DFT results

tin germanide SnGe3 (space group P-4m2), (112) slab by DFT-r2SCAN => surface energy 0.94 J/m²
cesium palladium arsenide CsPd4As2 (space group Cmmm) by DFT-r2SCAN => shear modulus 23 GPa, Young's modulus 60 GPa
BaZrSn (space group P4/nmm) by r2SCAN+rVV10 => shear modulus 17 GPa, Young's modulus 44 GPa
Sc2Ni2Sn intermetallic (space group P4/mbm) by DFT-r2SCAN => calculated band gap 0.00 eV
(NH4)3Ti4O6F7(001) slab (space group C2) by band alignment in G0W0 (on r2SCAN's bands) => ionisation energy by G0W0 9.23 eV, electron affinity by G0W0 at the most stable face 4.70 eV
BaAg2SiSe4 (space group Ama2) by DFT-HSE06 => calculated band gap 2.30 eV; vs measured: BaAg2SiSe4 (tetragonal, I-42m): band gap = 1.83 eV
LiCuHf2N2Se2 (space group P2/m), (10-1) surface, slab: large by the study of adsorption in HSE06+D4 (starting from r2SCAN's structures) => adsorption energy of CO by HSE06+D4 -0.60 eV
MoRe2Al (space group Fm-3m), (311) surface by DFT-r2SCAN => surface energy 3.09 J/m²
Hf2MoAl3 intermetallic (space group P63/mmc) by DFT-r2SCAN => bulk modulus 142 GPa
Ca11CdW2O12F12 (space group P1) by r2SCAN+rVV10 => magnetic moment 0.00 μB per atom
zirconium sulfide Zr9S2 (space group I41/amd), (211) slab by DFT-r2SCAN => work function 3.42 eV
chalcopyrite AGSe(211) slab by DFT-r2SCAN => surface energy 0.45 J/m²
VFeRuAl intermetallic (space group P4/nmm), (104) slab by DFT-r2SCAN => surface energy 2.59 J/m²
barium magnesium cadmium telluride BaMgCdTe3 (space group Cmcm) by DFT-r2SCAN => magnetic moment 0.00 μB per atom
Ca2Pd2Sb (space group Immm) by DFT-PBEsol => density 6.26 g/cm³, energy above competing phases 16 meV/atom, states at Fermi level 0.27 per eV per atom
Ba4As2Br (space group R-3m) by r2SCAN+rVV10 => density 4.16 g/cm³, energy above competing phases 44 meV/atom, cohesive energy 3.90 eV/atom, states at Fermi level 0.23 per eV per atom
Li4(BH4)(NH2)3 (space group I213) by DFT-r2SCAN => magnetic moment 0.00 μB per atom
magnesium cobalt nitride MgCoN (space group P42/mmc) by DFT-r2SCAN => density 4.43 g/cm³, energy above competing phases 188 meV/atom, cohesive energy 4.07 eV/atom, states at Fermi level 0.23 per eV per atom
lead cobalt manganese fluoride PbCoMnF6 (space group R3), (01-15) slab by DFT-r2SCAN => surface energy 0.47 J/m²
TiFeIr2 (space group Fm-3m), neutral Fe vacancy by DFT-r2SCAN => change of the net moment by a vacancy -4.03 μB
calcium orthoplumbate (space group Pbam) by DFT-HSE06 => calculated band gap 2.75 eV; vs measured: band gap = 2.94 eV (orthorhombic, powder)
gallium molybdate (space group Ia-3d) by r2SCAN+U => volume 14.7 Å³ per atom
YTeF (space group P-6m2) by r2SCAN+rVV10 => bulk modulus 87 GPa
cesium gallium fluoride CsGaF3 (space group Fm-3m) by DFT-HSE06 => calculated least direct gap 5.90 eV, calculated band gap with spin-orbit coupling 5.47 eV